Task: estimate the HSE06@PBE result for silver diphosphide (AgP₂) [P2₁/c] ((001) biaxial strain, ε = -1%).
Answer: calculated smallest direct gap 1.401 eV

Q: What does DFT (PBEsol) give for Ga₅AlP₆ [C222] ((001) biaxial strain, ε = -2.4%)?
A: The calculated smallest direct gap is 1.383 eV.

Q: What does GW (G₀W₀@PBEsol) give for Sc₂GaN₃ [P-3m1]?
A: The calculated smallest direct gap is 3.064 eV.

Task: estimate the GLLB-SC result for TiO2 [P42/nmc] (on the lattice of ZrO2).
Answer: calculated smallest direct gap 3.745 eV
Experimentally, unstrained TiO2 (anatase, I41/amd) has a smallest direct gap of 3.5 eV.

Task: estimate the vdW-DF-cx result for Ba2S3 [I41md] (+4.5% uniaxial strain along [001], other dimensions held).
Answer: calculated smallest direct gap 1.371 eV

Q: What does HSE06@PBE give for GaAl₂N₃ [Cmc2₁] ((001) biaxial strain, ε = -0.8%)?
A: The calculated smallest direct gap is 4.780 eV.
Experiment gives GaAl2N3 (alloy, P63mc) a band gap of 4.87 eV (film, optical transmittance and reflectance).

Task: estimate the B3LYP result for TaNbO₅ [Pmc2₁].
Answer: calculated smallest direct gap 4.340 eV

Task: estimate the HSE06@PBE result for BaPbZr₂O₆ [P4/mmm] ((001) biaxial strain, ε = +1%).
Answer: calculated smallest direct gap 4.886 eV

Task: estimate the B3LYP result for GeSn2N4 [P21/m].
Answer: calculated smallest direct gap 2.249 eV

Task: estimate the PBE+D3(BJ) result for rock-salt AgBr [Fm-3m].
Answer: calculated smallest direct gap 2.619 eV
In experiments on AgBr (phase not stated), the smallest direct gap is 4.44 eV (4.2 K, exciton peak plus binding energy, optical absorption).

Q: What does DFT (PBE) give for InGa₃O₆ [Cm] (-3% strain along [001], no Poisson relaxation)?
A: The calculated smallest direct gap is 1.443 eV.
In experiments on In0.5Ga1.5O3 (alloy, monoclinic beta-Ga2O3 type (dominant), C2/m), the band gap is 4.55 eV (film).

Q: What does r2SCAN+rVV10 give for PbSiCTe [R3m] (under 1 GPa)?
A: The calculated smallest direct gap is 0.605 eV.

Q: What does AM05 give for HZO (HfZrO₄) [P-4m2]?
A: The calculated smallest direct gap is 4.285 eV.

Q: What does GW (G₀W₀@PBE) give for zinc-blende gallium nitride [F-43m] ((001) biaxial strain, ε = +1.5%)?
A: The calculated smallest direct gap is 2.407 eV.
In experiments on unstrained GaN (zinc blende, F-43m), the band gap is 3.28 eV (direct).

Q: What does hybrid DFT (HSE06) give for calcium titanate (CaTiO₃) [P4mm] (cell parameters taken from PbTiO₃)?
A: The calculated smallest direct gap is 4.489 eV.
Experiment gives unstrained CaTiO3 (orthorhombic perovskite, Pnma) a smallest direct gap of 3.5 eV (Gamma-Gamma, approximate).

Q: What does GW (G₀W₀@PBE) give for beta-Zn2V2O7 [C2/m] (-3.6% uniaxial strain along [100])?
A: The calculated smallest direct gap is 3.724 eV.

Task: estimate the DFT (PBEsol) result for stannite copper zinc germanium sulfide.
Answer: calculated smallest direct gap 0.440 eV
Experimentally, it has a band gap of 2.25 eV (stannite, 300 K, direct).

Task: estimate the HSE06@PBE result for Cd4Zn2S3Se3 [P3m1] (+1.5% shear strain between [11-20] and [0001]).
Answer: calculated smallest direct gap 1.619 eV

Task: estimate the r2SCAN+D3(BJ) result for In₅Ga₃Se₅S₃ [Pm] ((001) biaxial strain, ε = +3%).
Answer: calculated smallest direct gap 0.540 eV

Q: What does HSE06@PBE give for AgNCO [R3m] (cell parameters taken from NaNCO)?
A: The calculated smallest direct gap is 3.233 eV.

Task: estimate the DFT (PBEsol) result for a 2D sheet of MoTe₄Br.
Answer: calculated smallest direct gap 1.065 eV

Task: estimate the HSE03 result for CuAu-ordered copper indium sulfide [P-4m2] (+1% uniaxial deformation along [100]).
Answer: calculated smallest direct gap 0.891 eV
In experiments on unstrained CuInS2 (chalcopyrite, I-42d), the band gap is 1.55 eV.

Q: What does PBEsol0 give for rhombohedral BTO?
A: The calculated smallest direct gap is 4.831 eV.
Experimentally, BaTiO3 (tetragonal, P4mm) has a smallest direct gap of 3.13 eV (single crystal, 298 K, from k^2 extrapolation, optical absorption edge).

Task: estimate the LAK result for indium(III) bromide (InBr₃) [P6₃/m] (cell parameters taken from LaBr₃).
Answer: calculated smallest direct gap 0.294 eV

Task: estimate the HSE06@PBE result for rock-salt cesium chloride.
Answer: calculated smallest direct gap 6.371 eV
Experimentally, CsCl (CsCl type, Pm-3m) has a band gap of 8.3 eV (mostly low-temperature values).

Q: What does B3LYP give for Mo₂SSe₂Te [P3m1]?
A: The calculated smallest direct gap is 1.622 eV.

Q: What does PBE0@PBE give for BaAlGaO3H2 [P-62c] (on the lattice of BaAlGaO3F2)?
A: The calculated smallest direct gap is 4.602 eV.

Task: estimate the PBE0@PBE result for Cd2SnMgO4 [Pmm2] (-1.6% biaxial strain in the (001) plane).
Answer: calculated smallest direct gap 3.208 eV

Q: What does revPBE+D3(BJ) give for In₆AlN₇ [I-4m2] (remark: doubtful: the gap is so narrow that the bands may be crossed or inverted)?
A: The calculated smallest direct gap is 0.088 eV.

Q: What does DFT (PBE) give for orthorhombic sodium chromate (remark: doubtful)?
A: The calculated smallest direct gap is 2.783 eV.

Q: What does DFT (PBE) give for vacancy-ordered double perovskite cesium tin(IV) chloride [Fm-3m] ((001) biaxial strain, ε = -1%)?
A: The calculated smallest direct gap is 2.360 eV.
Experiment gives unstrained Cs2SnCl6 (Fm-3m) an optical gap of 4.39 eV (powder, UV-vis absorption edge).

Task: estimate the WC result for Ge3Si3N8 [Cc] (-1.5% biaxial strain in the (100) plane, other dimensions held).
Answer: calculated smallest direct gap 3.701 eV